{"compound": "AlBN2", "space_group": "P3m1", "system": "-2.4% biaxial strain parallel to (0001)", "method": "HSE06@PBE", "calculated electronic band gap [eV]": 5.15}
{"compound": "GeMgN2", "space_group": "P3m1", "system": "-0.8% strain applied along the [0001] axis", "method": "DFT-PBE", "remark": "doubtful: the gap is so narrow that the bands may be crossed or inverted", "calculated electronic band gap [eV]": 0.05, "measured": "GeMgN2 (Pna21): band gap = 4.28 eV (film, optical transmittance)"}
{"compound": "As2BaIrMn", "space_group": "I-4m2", "method": "vdW-DF-C09", "calculated electronic band gap [eV]": 0.00}
{"compound": "2H-SSeW", "space_group": "P63mc", "method": "HSE06@PBE", "calculated electronic band gap [eV]": 1.22, "measured": "SSeW (P3m1): optical gap = 1.84 eV (film, 1 layer, photoluminescence band centre)"}
{"compound": "SSe3SnZr", "space_group": "P3m1", "system": "+2% (0001) biaxial strain, out-of-plane dimension fixed", "method": "HSE06@PBE", "calculated electronic band gap [eV]": 1.26}
{"compound": "Cd5S5SeZn", "space_group": "P2", "system": "uniaxial ε_[001] = +3%, ε⊥ = 0", "method": "DFT-PBEsol", "calculated electronic band gap [eV]": 0.89}
{"compound": "HfSiO4", "space_group": "F-43m", "method": "HSE06@PBE", "calculated electronic band gap [eV]": 6.36, "measured": "HfSiO4 (amorphous): band gap = 6.0 eV"}
{"compound": "GeSb2Se2Te2", "space_group": "R3m", "method": "DFT (LDA)", "remark": "doubtful: the gap is so narrow that the bands may be crossed or inverted", "calculated electronic band gap [eV]": 0.12}
{"compound": "Ir2Ni6GeSi7", "space_group": "Pm", "system": "-1% biaxial strain in the (001) plane", "method": "DFT-r2SCAN", "calculated electronic band gap [eV]": 0.00}
{"compound": "cubic NaTaO3", "space_group": "Pm-3m", "system": "+3% uniaxial strain along [001]", "method": "GW (G0W0@PBE)", "calculated electronic band gap [eV]": 3.30, "measured": "unstrained NaTaO3 (phase not stated): band gap = 4.0 eV (powder, NiO-loaded photocatalyst)"}
{"compound": "rock-salt ZnS", "space_group": "Fm-3m", "method": "DFT-r2SCAN", "remark": "doubtful: the gap is so narrow that the bands may be crossed or inverted", "calculated electronic band gap [eV]": 0.14, "measured": "ZnS (sphalerite, F-43m): band gap = 3.6 eV (at Γ)"}
{"compound": "wurtzite ClCu", "space_group": "P63mc", "system": "+1% biaxial strain parallel to (0001)", "method": "GW (G0W0@LDA)", "calculated electronic band gap [eV]": 1.55, "measured": "unstrained ClCu (F-43m): band gap = 3.3 eV (approximate)"}
{"compound": "Ag2CCa2Te", "space_group": "P-6m2", "method": "DFT-PBE", "calculated electronic band gap [eV]": 0.00}
{"compound": "rock salt SeSn", "space_group": "Fm-3m", "system": "+1.5% strain applied along the [001] axis", "method": "DFT-PBEsol", "calculated electronic band gap [eV]": 0.00, "measured": "unstrained SeSn (Pnma): band gap = 0.9 eV (indirect)"}
{"compound": "ordered Ta0.5Nb0.5N", "space_group": "P-6m2", "system": "-2% biaxial strain parallel to (0001)", "method": "DFT-PBE", "calculated electronic band gap [eV]": 0.00}
{"compound": "ScMoC2", "space_group": "P63/mmc", "system": "on the lattice of ScCrC2", "method": "BLYP", "calculated electronic band gap [eV]": 0.00}